| formula | space group | case | functional | remark | result | measured |
|---|---|---|---|---|---|---|
| simple cubic Sn | - | - | DFT-PBE | - | volume 29.3 Å³/atom | Sn (I41/amd): volume 27.05 Å³/atom (diffraction) |
| LiPtCdGa | F-43m | - | DFT-PBEsol | doubtful | density 10.32 g/cm³ | - |
| ordered Cd$_{0.8}$Zn$_{0.2}$Se | Imm2 | - | DFT-PBE | - | bulk modulus 47 GPa | - |
| Zr$_2$CN | P4/mmm | biaxially strained by +3% in the (100) plane | DFT (LDA) | - | lowest optical phonon at the zone centre (negative if imaginary) 200.9 cm⁻¹ | - |
| Li$_2$FeNi$_3$O$_8$ | R-3m | - | MACE-MPA-0 (machine-learned potential) | - | volume 9.8 Å³/atom | - |
| Mo$_2$SSe$_2$Te | P3m1 | biaxially strained by +0.5% in the (0001) plane | DFT (LDA) | - | mean electron mass 0.67 m_e | - |
| NaNbS$_2$ | P6$_3$/mmc | biaxially strained by -2.25% in the (0001) plane | PET-MAD-S 1.6 (machine-learned potential) | - | volume 17.3 Å³/atom | unstrained NaNbS2 (P63/mmc): volume 17.81 Å³/atom (diffraction) |
| CrTiN2 | P4/mmm | -3% uniaxial strain along [001] | DFT (LDA) | - | density of states within about 0.2 eV of the Fermi level 0.514 states/eV per atom; mean Fermi velocity 4.087 10⁵ m/s; spin polarisation near the Fermi level 20.34 %; largest spin moment on one atom 1.888 μB | - |
| ReVS3Te | P3m1 | - | PBE+D3(BJ) | - | energy of formation -0.59 eV/atom | - |
| HfGeO$_4$ | Cmmm | with the lattice vectors of TiGeO$_4$ | DFT-PBEsol | - | computed smallest direct gap 1.864 eV | - |
| BaSrTi$_2$O$_6$ | P4mm | - | rigid-ion Morse (force field) | doubtful | volume 12.4 Å³/atom | - |
| Mg$_3$SeTe$_2$ | Imm2 | biaxially strained by +0.75% in the (010) plane | DFT-PBEsol | - | lowest optical phonon at the zone centre (negative if imaginary) 49.16 cm⁻¹ | - |
| BaSrHfSnO$_6$ | P4/nmm | - | DFT-r2SCAN | doubtful: it includes the strain energy of another functional's geometry | energy relative to the F-43m order 11.23 meV/atom | - |
| SnO | - | isolated sheet, uniaxially strained by +0.5% along a shortest lattice vector | WC | - | computed band gap 3.03 eV | - |
| PbFCl-type SrFCl | - | - | DFT-PBE | doubtful | mean electron mass 0.58 m_e | - |
| CrTiCN | Cm | [010] axis strained uniaxially by +2.4% | PET-OMat-S (machine-learned potential) | - | volume 9.5 Å³/atom | - |